crystal	symmetry	case	functional	remark	result	measured
CoPtNi	Imm2	(010) surface, 9.1-Å-thick slab	PBE	-	work function 4.9 eV	-
double perovskite Ba₂MgWO₆	Fm3̄m	substitutional Cu impurity at the Mg site (Cu_Mg), on 1 of 4 sublattice sites	PBEsol	-	ΔE_sub 5.2 eV	-
theta-TaN	P6̄m2	(112̄0) surface, 10.2-Å-thick slab	PBEsol	-	density of electronic states g(E) within roughly 0.2 eV on either side of the Fermi level 0.425 states/eV per atom	-
TiMoN	P3m1	(112̄0) surface, 6.0-Å-thick slab	r2SCAN	doubtful: it includes the strain energy of another functional's geometry	surface energy γ 2.7 J/m^2	-
TaMoN₂	P3m1	-	PBE	-	ΔE_f -0.7 eV per atom	-
BSb	-	two-dimensional (2D) nanosheet	PBE	-	valence band maximum below the vacuum level 4.5 eV	-
delta′-NbN	P63/mmc	(10-10) surface, 5.1 Å film	PBEsol	-	surface energy γ 2.5 J/m^2	-
ordered Cd₀.₂Zn₀.₈Se	I4̄m2	(100) surface, 4.0-Å-thick slab	PBE	-	valence band maximum below the vacuum level 5.7 eV	-
CdHgSTe	R3m	Al substituting for Cd, 1 in 7	LDA	doubtful	ΔE_sub -0.5 eV	-
4H-SiC	P63mc	(10-10) surface, 5.4 Å film, hydrogen-capped	WC	-	valence band maximum below the vacuum level 5.1 eV	-
ScPb₂TaO₆	Amm2	-	r2SCAN+SOC	-	calculated width of the largest electronic gap close to E_F 3.038 eV; calculated ε(lowest unoccupied) − ε(highest occupied) 3.038 eV	-
1T-SnS₂	-	two-dimensional (2D) nanosheet, N = 4 layers	PBE+D3(BJ)	-	cleaving energy 0.3 J/m^2	-
BaPbRuSnO₆	I4̄	-	r2SCAN+rVV10	-	net spin moment 0.2 μ_B/atom	-
InSe	R3m	two-dimensional (2D) nanosheet, N = 2 layers	PBE+D3(BJ)	-	calculated electronic band gap 1.1 eV	InSe (gamma, layered, R3m): optical gap = 1.9 eV (few layers, 2 layers, photoluminescence)
HfTa₂C₃	Immm	substitutional B impurity at the C site (B_C) (site 2 of 2), 16.7% B doping	PBEsol	-	density of electronic states g(E) within roughly 0.4 eV on either side of the Fermi level 0.271 states/eV per atom	-
MoSTe	Cm	-	rVV10	-	average interlayer spacing 6.842 angstrom	-